Within DFT-r2SCAN, HfTi3Si4 (Pmmm) (+1.5% biaxial strain in the (001) plane) is found to have a near-Fermi-level density of states (DOS, window half-width ≈ 0.2 eV) of 0.531 states/eV per atom, a strain energy E_s of 3.928 meV per atom and an average in-plane stress (tensile positive) of 2.782 GPa. Experiment gives Co (Fm-3m) a Young's modulus of 199.7 GPa (β (fcc), 298 K) and a C11 of 225 GPa (298 K). Experiment gives Co (P63/mmc) a shear modulus of 77.5 GPa (0 K). fcc cobalt was studied in DFT-PBEsol, where its near-Fermi-level density of states (DOS, window half-width ≈ 0.2 eV) equals 1.119 states/eV per atom, its avg. Fermi velocity v_F equals 3.872 10⁵ m/s, its spin polarization ratio near the Fermi energy equals -73.21 %, its G_Hill equals 118.9 GPa, its aggregate Young's modulus Y (VRH) equals 305.8 GPa and its elastic stiffness coefficient c11 equals 335.1 GPa. Within PET-OMAD-S (machine-learned potential), Sr3Ru2O5Br2 (I4/mmm) (-3% biaxial strain in the (001) plane) is found to have a volume of 17.0 Å^3/atom. antifluorite CoLi6O4 was studied in SCAN, where its CBM effective mass equals 2.57 m_e. Within PET-OMat-S+D3(BJ) (machine-learned potential), ordered W0.5Mo0.5S2 (R3m) (+2.25% biaxial strain in the (0001) plane, other dimensions held) is found to have a strain energy E_s of 14.44 meV per atom and an average in-plane stress (tensile positive) of 5.716 GPa. In experiments on NaCl (Fm-3m), the density is 2.163 g/cm³ (rocksalt, single crystal) and a = 5.64 Å (298 K). Within DFT-PBE, rock-salt NaCl (Fm-3m) is found to have a volumetric mass density of 2.094 g/cm³, a mean NN distance of 2.851 angstrom, an a-axis lattice constant of 5.702 angstrom and an avg. NN distance at the Na site (6 neighbors) of 2.851 angstrom. Ni3Fe5 (C2) was studied in PET-OMat-S (machine-learned potential), where its formation energy per atom equals 0.00 eV per atom. Ni4Co2PtMn (Pmm2) was studied in DFT-PBEsol, where its formation energy per atom equals -0.02 eV per atom.